Simulation summary

Task: estimate the PBE result for LaZn2 (Imma).
Answer: volume 22.6 Å³ per atom
When it is measured, the volume is 23.00 Å³/atom (diffraction).

Task: estimate the r²SCAN result for intermetallic Hf₂Ti₃Ni₂Os₃ (P4mm).
Answer: volume 15.1 Å³ per atom

Task: estimate the r²SCAN result for KNaTa2O6 (Fm-3m).
Answer: volume 12.5 Å³ per atom

Q: What does r²SCAN give for the strontium palladium tungsten oxide Sr₂PdWO₆ (P2₁/c)?
A: The volume is 13.2 Å³ per atom.